Simulation summary

DFT (PBEsol) gives Pb4GeS2Se3 (R-3m, no. 166) a formation energy per atom of -0.48 eV per atom.
MACE-MPA-0+D3(BJ) (machine-learned potential) predicts that CdSn3O4 (I4mm) (at 8 GPa) has a volume per atom of 15.0 Å3/atom.
BLYP predicts that magnesium nitride (P-3m1, no. 164) (-1.5% (11-20) biaxial strain) has a volume per atom of 11.7 Å3/atom.
DFT-LDA predicts that CeFe2Zn3 (P6/mmm, no. 191) has a formation energy per atom of -0.08 eV per atom.
r2SCAN meta-GGA predicts that Ni2Cu4Al (R3m, no. 160) (-0.8% (0001) biaxial strain) has an average DOS within approximately ±0.2 eV of the Fermi level of 0.591 states/eV per atom and a highest spin moment of any atom of 0.465 μ_B.
DFT (PBEsol) gives Gd2CN2O2 (P-3m1, no. 164) (+1.6% (0001) biaxial strain) a total magnetic moment per atom of 2.00 Bohr magnetons per atom.
r²SCAN+D3(BJ) predicts that carbon ditelluride (Cmce, no. 64) (at p = 4 GPa) has a unit-cell edge length a of 5.967 Å, a cell parameter along the b axis of 5.807 Å, a cell length c of 8.731 Å, a ρ_calc of 5.867 g/cc, an average nearest-neighbour interatomic distance of 1.918 Å and a mean first-shell distance at the Te site of 1.918 Å.
HLE17 predicts that MgHgZnTe3 (Imm2, no. 44) has a calculated energy gap of 1.25 eV.
SOGGA gives nickel trifluoride (Pm-3m, no. 221) (remark: doubtful) a spin polarisation near the Fermi level of -69.29 % and a highest spin moment of any atom of 0.405 μ_B.
HSE06 hybrid DFT predicts that CdAl2C (P63/mmc, no. 194) (in the unit cell of GaAl2C) has an average DOS within approximately ±0.2 eV of the Fermi level of 0.236 states/eV per atom.
r2SCAN meta-GGA predicts that In5GaSb3As3 (Cm) has a ρ_calc of 5.553 g/cc, an average nearest-neighbour interatomic distance of 2.670 Å, a unit-cell edge length a of 19.25 Å, a cell parameter along the b axis of 4.429 Å, a cell length c of 8.896 Å and a conventional-cell β of 103.4 deg.
r2SCAN meta-GGA predicts that SrCF (C2/m, no. 12) (-1.5% (001) biaxial strain) has a calculated minimum direct band gap of 4.167 eV.
DFT-LDA predicts that BaCa2Zn11 (Immm) (+3.38% shear strain between [001] and [100]) has an average DOS within approximately ±0.4 eV of the Fermi level of 0.362 states/eV per atom.
AM05 gives Hf3Pt (Cmcm) a calculated energy gap of 0.00 eV.
r²SCAN+D3(BJ)-ATM predicts that SrVAlS4 (P4/nbm, no. 125) (remark: doubtful) has a hole effective mass (harmonic mean over directions) of 2.964 mₑ.
DFT (PBEsol) predicts that Rb4WO5 (I4) has a conduction-band effective mass of 0.56 mₑ.
DFT (PBEsol) gives WMoRuCu (Pmm2, no. 25) (at p = 5 GPa) an average DOS within approximately ±0.2 eV of the Fermi level of 0.734 states/eV per atom and an average Fermi velocity of 4.007 10⁵ m/s.
HSE06 hybrid DFT predicts that BaSrAl4S8 (C222) (+2% biaxial strain in the (100) plane) has a volume per atom of 25.6 Å3/atom.
r2SCAN meta-GGA predicts that BaZnIn (C2/m, no. 12) has a shortest interatomic distance involving In of 2.923 Å.
EAM (force field) predicts that Fe5Co2Pt (R3m, no. 160) (+1.5% (0001) biaxial strain) has a volume per atom of 11.7 Å3/atom.
TM gives RbCsSc2S4 (P-6m2) a hole effective mass (harmonic mean over directions) of 0.623 mₑ.
DFT (PBEsol) gives copper(I) tetrabromoaluminate (I-4, no. 82) a calculated minimum direct band gap of 2.398 eV. In the lab, CuAlBr4 (P-42c) shows an optical gap of 4.39 eV (powder, diffuse reflectance onset).
DFT (PBEsol) predicts that Cu2SiTe3 (Cm) has a formation energy per atom of 0.01 eV per atom.
DSH+SOC gives NaAlSiSe4 (I-4, no. 82) a calculated minimum direct band gap of 4.474 eV.